DFT results

- emplectite (CuBiS2), uniaxial strain ε = -1.6% along [001]: PBEsol average volume per atom 21 A^3/atom; vs observed: unstrained CuBiS2 (Pnma): volume 21.85 Å³/atom (diffraction)
- CuAgCdGeS2Te2 in C2: PBEsol polycrystalline shear modulus in the Voigt-Reuss-Hill approximation 18.37 GPa, modulus of elasticity (Hill average) 49.78 GPa, Voigt-Reuss-Hill Poisson ratio ν_VRH 0.355, longitudinal sound speed in the polycrystalline material 3.804 km/s, transverse wave speed cT in a polycrystalline solid 1.803 km/s, Debye temperature from elastic constants 207.0 K
- silver tetracyanoborate in P-43m, +2.25% [111] uniaxial strain, lateral dimensions fixed: HSE06+BSE EB of the lowest-lying direct exciton 1.891 eV, optical gap (lowest bright exciton) 4.325 eV, refractive index at λ = 589 nm from the Bethe–Salpeter equation 1.659
- ordered Al1.5Ga0.5YN3 in P-6m2: PBEsol enthalpy of formation -1.0 eV per atom
- half-Heusler ErPtBi: r²SCAN net magnetic moment μ 1.0 μ_B/atom
- ordered PbSnSe0.5Te1.5 in R3m, (0001)-plane biaxial strain: -0.5%: r²SCAN (remark: without LO-TO splitting) maximum zone-center phonon frequency (no LO-TO splitting) 141 cm^-1
- strontium dioxide in Pa-3: LDA enthalpy of formation -2.2 eV per atom; vs observed: SrO2 (I4/mmm): formation enthalpy -153.6 kcal/mol (298 K)
- CuZn2GaTe4 in I-42m, -1.6% biaxial strain in the (100) plane: Hartree-Fock calculated band gap 7.5 eV
- NbMoSe3Te in P3m1, (0001)-plane biaxial strain: -2%: r2SCAN+D3(BJ) lattice constant a 3.372 Å, unit cell dimension c 13.23 Å, density ρ 7.056 g/cc, average nearest-neighbor distance 2.581 Å, shortest Mo–X distance (X in the first shell) 2.526 Å, d_max from Mo to its first coordination shell 2.703 Å
- RuNiAgAl2 in I4mm, (001)-plane biaxial strain: +2.25%: v2-sregTM density of states N(E) averaged over approximately EF ± 0.2 eV 0.405 states/eV per atom
- Cs2MoOBr5 in I4mm, (001)-plane biaxial strain: +1.5%: CHGNet 0.3.0 (machine-learned potential) ΔE vs. the undeformed cell 0.387 meV atom⁻¹, ⟨σ∥⟩ (tension positive) 0.107 GPa
- Ni5Ag in P4/mmm, on the lattice of Ni5Cu: HSE06 density of states N(E) averaged over approximately EF ± 0.2 eV 0.406 states/eV per atom, spin polarization P close to the Fermi level -48.72 %, maximum site-projected spin moment 1.015 μB
- Ga3B2P5 in Imm2: HSE06 average volume per atom 16 A^3/atom
- ScTaN2O in Fmm2: r²SCAN calculated min. direct gap 1.981 eV
- GePTe3 in R-3: r2SCAN+D3(BJ) (remark: doubtful: it relaxed to a cell whose proportions differ from the given one's by over 8%) average volume per atom 32 A^3/atom
- MgZrRu4 in F-43m, in the MgZrCo4 lattice: PBEsol+SOC density of states N(E) averaged over approximately EF ± 0.2 eV 0.850 states/eV per atom
- MgZrZn in P4/nmm: r²SCAN lattice constant a 3.128 Å, unit cell dimension c 11.98 Å, density ρ 5.122 g/cc, average nearest-neighbor distance 2.855 Å, avg. distance from Mg to its 12 NNs 3.045 Å
- Pd2B in C2/m: revTPSS density of states N(E) averaged over approximately EF ± 0.2 eV 0.359 states/eV per atom
- Sc2LuAlO6 in R-3: PBEsol n∞ (orientational average) 2.076, birefringence (ne − no) -0.234
- GaAl2B2P5 in R3m: PET-MAD-S 1.6 (machine-learned potential) polycrystalline shear modulus in the Voigt-Reuss-Hill approximation 68.63 GPa, modulus of elasticity (Hill average) 168.6 GPa, stiffness matrix element C11 193.4 GPa, stiffness matrix element C12 52.67 GPa, stiffness matrix element C13 48.59 GPa, stiffness matrix element C33 250.8 GPa
- anti-Ruddlesden-Popper Ba4Bi2O: HSE06 average volume per atom 37 A^3/atom
- HfAgCu4 in F-43m: MACE-MPA-0 (machine-learned potential) K0 132 GPa
- ordered Ta2Ga0.5Al0.5C in P-6m2: PET-OMat-S (machine-learned potential) enthalpy of formation -0.6 eV per atom
- VWB2 in Amm2, at 10 GPa: SOGGA11 calculated band gap 0.0 eV